First-principles data

Formula  Symmetry  System  Functional  Remark  Result  measured
WNbSi4  C2/m, monoclinic  -  PET-OMat-S (machine-learned potential)  -  shear modulus (Hill average) 145.8 GPa; Young's modulus (Hill average) 348.1 GPa  -
Ni3PdGeSi3  Pm, monoclinic  -  SevenNet-l3i5 (machine-learned potential)  -  shear modulus (Hill average) 40.74 GPa; Young's modulus (Hill average) 112.4 GPa  -
ordered AlP0.5As0.5  Pmn2_1, orthorhombic  biaxially strained by -0.8% in the (001) plane  DFT-PBEsol  -  static dielectric constant 11.1  -
SnO  -  2D sheet  PBE+D3(BJ)  -  calculated band gap 2.52 eV  -
CuAu-ordered GaAs0.5Sb0.5  P-4m2, tetragonal  -1% uniaxial deformation along [001]  DFT-PBE  -  mean transverse strain 0.308 %  -
ZnTiCO  R3m  +1.5% biaxial strain in the (10-10) plane, other dimensions held  DFT-HSE06  -  calculated smallest direct gap 1.863 eV  -
CuNaO  I4/mmm, tetragonal  biaxially strained by -2.4% in the (001) plane  DFT-PBE  doubtful  strain normal to the (001) plane 1.448 %  -
ordered Ge0.5Si2.5C  R3m, rhombohedral  biaxially strained by +2% in the (0001) plane  DFT-PBEsol  -  strain normal to the (0001) plane -1.837 %  -
InN  -  biaxially strained by +1% in the (0001) plane  PBE+D3  -  energy relative to the unstrained cell 2.079 meV/atom; mean in-plane stress, positive in tension 2.094 GPa  -
NbRuBa2O6  P4/mmm, tetragonal  +3% uniaxial deformation along [110]  WC  -  density of states within about 0.2 eV of the Fermi level 0.332 states/eV per atom; spin polarisation near the Fermi level -19.93 %; largest spin moment on one atom 0.733 μB  -
SnS2  P4_2/mnm, tetragonal  -  DFT-PBEsol  -  lattice constant a 6.060 Å; lattice constant c 3.787 Å; density 4.367 g/cm³; mean distance to the nearest neighbour 2.516 Å  SnS2 (α): density = 4.5 g/cm³
ZnS  P3m1, trigonal  -  RPBE  -  calculated smallest direct gap 2.732 eV  ZnS (zincblende, F-43m): band gap = 3.54 eV (300 K, direct)
CrMgO4  Cmcm, orthorhombic  +1% uniaxial deformation along [001]  PET-OMAD-S (machine-learned potential)  -  volume 12.2 Å³/atom  unstrained CrMgO4 (Cmcm): volume = 11.78 Å³/atom (diffraction)
VTaN2  P-6, hexagonal  +1.5% uniaxial deformation along [1-100]  PET-OMAD-S (machine-learned potential)  -  energy relative to the unstrained cell 2.450 meV/atom; uniaxial stress, positive in tension 5.175 GPa  -
ZnCoOSe  P3m1, trigonal  -  CHGNet 0.3.0 (machine-learned potential)  -  shear modulus (Hill average) 16.48 GPa; Young's modulus (Hill average) 45.59 GPa; elastic constant C11 86.29 GPa; elastic constant C12 59.33 GPa; elastic constant C13 50.50 GPa; elastic constant C33 91.55 GPa  -
rock-salt VO  Fm-3m  -  DFT-r2SCAN  not the ground state; doubtful  volume 10.4 Å³/atom  volume = 8.74 Å³/atom (diffraction)
ZrHfPb2O6  P4mm, tetragonal  -  SevenNet-l3i5+D3(BJ) (machine-learned potential)  -  volume 14.6 Å³/atom  -
Sn4Ge3C  P-43m, cubic  +1.2% uniaxial deformation along [111]  CHGNet 0.3.0 (machine-learned potential)  -  energy relative to the unstrained cell 0.247 meV/atom; uniaxial stress, positive in tension 0.237 GPa  -
ordered NiGe0.5Si0.5  P2_1/m, monoclinic  biaxially strained by +1% in the (001) plane  SevenNet-0 (machine-learned potential)  -  volume 12.9 Å³/atom  -
Ga2InAs3  P6_3mc, hexagonal  -  PET-OMat-S+D3(BJ) (machine-learned potential)  -  shear modulus (Hill average) 30.44 GPa; Young's modulus (Hill average) 78.08 GPa; elastic constant C11 100.9 GPa; elastic constant C12 44.21 GPa; elastic constant C13 29.28 GPa; elastic constant C33 132.4 GPa  -
HCl  I4mm  at 1 GPa  HSE06@PBE  -  calculated smallest direct gap 6.742 eV  -
h-MnYO3  P6_3cm, hexagonal  -  PBE+U  -  formation energy -3.07 eV/atom  -
rhombohedral Sb  -  (0001) in-plane biaxial strain of -1.5%, no out-of-plane cell relaxation  revPBE+D3(BJ)  doubtful  density of states within about 0.2 eV of the Fermi level 0.164 states/eV per atom  -
rutile TiO2  P4_2/mnm, tetragonal  biaxially strained by +1.5% in the (001) plane  Buckingham (force field)  -  energy relative to the unstrained cell 6.225 meV/atom; mean in-plane stress, positive in tension 6.430 GPa  -
IrCo  P4/mmm, tetragonal  -  DFT-PBE  -  volume 12.6 Å³/atom  -
AgBr  F-43m  +1.5% biaxial strain in the (001) plane, other dimensions held  DFT-PBE  -  mean distance to the nearest neighbour 2.759 Å; shortest distance from Br to its first shell of neighbours 2.759 Å; longest distance from Br to its first shell of neighbours 2.759 Å  -
D03-ordered AlFe3  -  -  DFT (LDA)  -  density of states within about 0.2 eV of the Fermi level 0.877 states/eV per atom; mean Fermi velocity 2.634 10⁵ m/s; spin polarisation near the Fermi level -52.92 %; largest spin moment on one atom 2.433 μB  ordered moment = 2.14 μB (ordered bcc, for Fe, Fe site with eight Fe neighbours)
Cr4AlAuS8  F-43m, cubic  ferromagnetic  DFT-HSE06  -  calculated band gap 1.34 eV  -
InMo4Se8  F-43m, cubic  -  MACE-MPA-0 (machine-learned potential)  -  formation energy -0.56 eV/atom  -
RuLaBa2O6  P-1, triclinic  +2% uniaxial deformation along [100]  DFT-PBEsol  -  largest spin moment on one atom 1.948 μB; energy relative to the unstrained cell 0.165 meV/atom; uniaxial stress, positive in tension 0.417 GPa  unstrained RuLaBa2O6 (P-1): ordered moment = 1.96 μB (powder, for Ru, neutron diffraction)
ordered Ge0.25Si0.75  Fmm2, orthorhombic  -  PET-MAD-S 1.6 (machine-learned potential)  -  formation energy 0.12 eV/atom  -
ordered Sn0.25Si0.25Ge0.5  P3m1, trigonal  biaxially strained by -1.6% in the (0001) plane  DFT-PBE  -  lattice constant a 4.114 Å; lattice constant c 20.63 Å; density 4.812 g/cm³; mean distance to the nearest neighbour 2.490 Å; shortest distance from Sn to its first shell of neighbours 2.589 Å; longest distance from Sn to its first shell of neighbours 2.680 Å  -